Calculated properties

At the hybrid DFT (HSE06) level, MoCu3Al2 in P4/mmm shows a volume of 13 Å³ per atom.

At the DFT-PBEsol level, monoclinic B4 Lu1 Y3 in Cm (biaxial ε∥ = -0.8%, (001) plane) (remark: without LO-TO splitting) shows a highest zone-center phonon of 995 cm⁻¹.

According to DFT-PBEsol, MgCdSn2Bi4 in I-4 (remark: without LO-TO splitting) has a highest zone-center phonon of 229 cm⁻¹.

According to BEEF-vdW, monoclinic La3 Rb3 S3 Se1 Te2 in Cm (remark: doubtful) has an electron effective mass of 0.96 electron masses.

According to r2SCAN+rVV10, 2H-WS2 has a volume of 18 Å³ per atom. In experiments on WS2 (P63/mmc), the volume is 17.68 Å³/atom (diffraction).

At the PET-OMAD-S (machine-learned potential) level, tetragonal O8 Rb3 Ta1 in I-42m shows an elastic constant C44 of 8.39 GPa, a Poisson's ratio (Hill average) of 0.349, a longitudinal speed of sound in a polycrystal of 3.162 km/s, a transverse speed of sound in a polycrystal of 1.523 km/s and an elastic Debye temperature of 200.2 K.

According to HISS+SOC, trigonal Al4 Cu2 Ir1 Pt1 in P3m1 has a volume of 15 Å³ per atom.

At the DFT (LDA) level, tetragonal Ag1 Ga1 Pd1 Pt1 in P4mm (using the PtPdAgAl cell parameters) shows a density of states within about 0.2 eV of the Fermi level of 0.253 states/eV per atom and a mean Fermi velocity of 9.517 10⁵ m/s.

According to DFT-PBEsol, monoclinic Cd1 Mg1 Nb2 S7 in C2 (remark: doubtful: the gap is so narrow that the bands may be inverted) has a hole mass (harmonic mean over directions) of 0.504 m_e.

According to WC, AgSn2 in R-3m (remark: doubtful) has a mean Fermi velocity of 10.02 10⁵ m/s.

At the rev-vdW-DF2 level, Y2ZrP3 in Fmmm shows a density of states within about 0.4 eV of the Fermi level of 0.280 states/eV per atom.

At the optB86b-vdW level, Hg3Zn5S5Se3 in P3m1 shows a calculated band gap of 0.0 eV.

According to GFN1-xTB (tight binding), Sn2Ge7Si3 in P3m1 (remark: without LO-TO splitting) has a highest zone-center phonon of 424 cm⁻¹.

According to DFT (r2SCAN), Ca2SSe in R-3m (-0.75% uniaxial strain along [0001]) has an energy relative to the unstrained cell of 0.394 meV/atom and a uniaxial stress, positive in tension of -0.611 GPa.

At the PET-MAD-S 1.6 (machine-learned potential) level, monoclinic Br4 K1 Rb1 Tl2 in P2/m shows an elastic Debye temperature of 120.8 K.

According to hybrid DFT (HSE06), tetragonal N4 Si1 Sn1 Zn2 in I-4 (under biaxial strain of +2% in the (001) plane, other dimensions fixed) has a calculated smallest direct gap of 2.687 eV.